{"formula": "Hf2AuAl3", "sg": "R-3m", "case": "(12-32) surface", "xc": "DFT-r2SCAN", "work function Φ [eV]": 4.06}
{"formula": "α-Na2UO4", "xc": "DFT-HSE06", "calculated minimum vertical gap between the valence and conduction bands [eV]": 3.87}
{"formula": "Sc2NiGe", "sg": "P21/m", "xc": "r²SCAN, from the Fermi surface", "mean intraband plasma frequency [eV]": 1.85}
{"formula": "TeSe3O", "sg": "P1", "xc": "r²SCAN+rVV10", "lattice thermal conductivity along the a axis at 300 K from the Boltzmann transport equation with r2SCAN [W m⁻¹ K⁻¹]": 0.63, "lattice thermal conductivity along the b axis at 300 K (BTE, r2SCAN) [W m⁻¹ K⁻¹]": 0.70, "r2SCAN BTE lattice thermal conductivity along c at 300 K [W m⁻¹ K⁻¹]": 0.55, "Λ50 at 300 K (phonon BTE, r2SCAN) [nm]": 13.2, "r2SCAN-BTE orientationally averaged lattice thermal conductivity at 300 K in the isotopically pure limit [W m⁻¹ K⁻¹]": 0.64, "four-phonon contribution to the total scattering rate of heat-carrying phonons at 300 K (BTE, r2SCAN) [%]": 13.5}
{"formula": "inverse perovskite La3InO", "xc": "r²SCAN+rVV10", "V/N [Å³ per atom]": 25.9}
{"formula": "TbGa", "sg": "Cmcm", "xc": "DFT-r2SCAN", "density ρ [g/cm3]": 7.90, "signed distance to the hull of all other phases (positive above) [meV per atom]": -38, "electronic DOS g(EF) [per eV per atom]": 0.57}
{"formula": "Cu6Zn3As4S12", "sg": "P1", "xc": "an independent-particle absorption spectrum (r²SCAN+rVV10, shifted to HSE06's gap)", "calculated offset of the absorption edge above Eg [eV]": 0.05, "birefringence at 589 nm": 0.225, "n at 589 nm": 3.41}
{"formula": "wurtzite InSb", "sg": "P63mc", "xc": "r²SCAN+rVV10", "G-modulus [GPa]": 22, "elastic modulus (E) [GPa]": 57, "observed": "InSb (zincblende, F-43m): shear modulus = 24.2 GPa (isotropic polycrystal average), Young's modulus = 61.9 GPa (isotropic polycrystal average)"}
{"formula": "TiNb2C2", "sg": "C2/c", "xc": "DFT-r2SCAN", "E_form [eV/atom]": -0.70}
{"formula": "CaCuGa4 (010) surface", "sg": "Cmcm", "xc": "DFT-r2SCAN", "surface energy σ [J m-2]": 0.82}
{"formula": "KTaWO6", "sg": "Ima2", "xc": "DFT-r2SCAN", "compression modulus [GPa]": 91}
{"formula": "Sr2YNbO6", "sg": "P21/c", "xc": "r²SCANh", "calculated minimum vertical gap between the valence and conduction bands [eV]": 4.75, "calculated Eg (with SOC) [eV]": 4.71, "density ρ [g/cm3]": 5.37, "signed distance to the hull of all other phases (positive above) [meV per atom]": -34, "observed": "band gap = 3.9 eV (powder, diffuse reflectance)"}
{"formula": "GeSiTe3", "sg": "R-3", "case": "temperature: 300", "xc": "r²SCAN+rVV10", "r2SCAN BTE lattice thermal conductivity along c at 300 K [W m⁻¹ K⁻¹]": 0.44}
{"formula": "FeCo3", "sg": "Pm-3m", "xc": "DFT-r2SCAN", "density ρ [g/cm3]": 8.73, "signed distance to the hull of all other phases (positive above) [meV per atom]": 97, "cohesion energy [eV/atom]": 4.72, "electronic DOS g(EF) [per eV per atom]": 0.54}
{"formula": "In7GaP8", "sg": "F-43m", "xc": "r²SCAN+rVV10", "V/N [Å³ per atom]": 24.8}
{"formula": "Pr12Ni6Zn (211) surface", "sg": "Im-3", "case": "spin-unpolarized", "xc": "DFT-r2SCAN", "remark": "perhaps lowered by a distortion", "surface energy σ [J m-2]": 0.94}